DFT results

HfW₂N₃ (P-3m1) | vdW-DF-cx | density of states within about 0.2 eV of the Fermi level: 0.402 states/eV per atom
Zr2InN (P63/mmc) | GGA-PBEsol | density of states within about 0.2 eV of the Fermi level: 0.395 states/eV per atom
Zn3CdO4 (Cm), on the lattice of Zn3GeO4 | rev-vdW-DF2 | calculated band gap: 0.00 eV; vs lab value: Zn3CdO4 (alloy, P63mc): band gap 2.46 eV (film, near-band-edge luminescence)
PbSi₂C₂Sn (Imm2) | GGA-PBE | density: 5.976 g/cm³ | mean distance to the nearest neighbour: 2.097 Å | lattice constant a: 3.126 Å | lattice constant b: 3.276 Å | lattice constant c: 22.04 Å | mean distance from the Pb site to its 2 nearest neighbours: 2.912 Å